Simulation summary

When Ru36La12Si23N (No. 187) is calculated with r2SCAN meta-GGA, the average volume per atom is 16.5 Å^3/atom.

When pure-silica zeolite A (SiO2) is calculated with r2SCAN meta-GGA, the average volume per atom is 23.5 Å^3/atom. Experimentally, SiO2 (P3221) has a volume of 12.54 Å³/atom (diffraction).

When Sb2SeS2 (Pnma) is calculated with r²SCAN+rVV10, the average volume per atom is 28.2 Å^3/atom.

When Al5Ir5Ba (No. 129) is calculated with r²SCAN+rVV10, the average volume per atom is 16.5 Å^3/atom.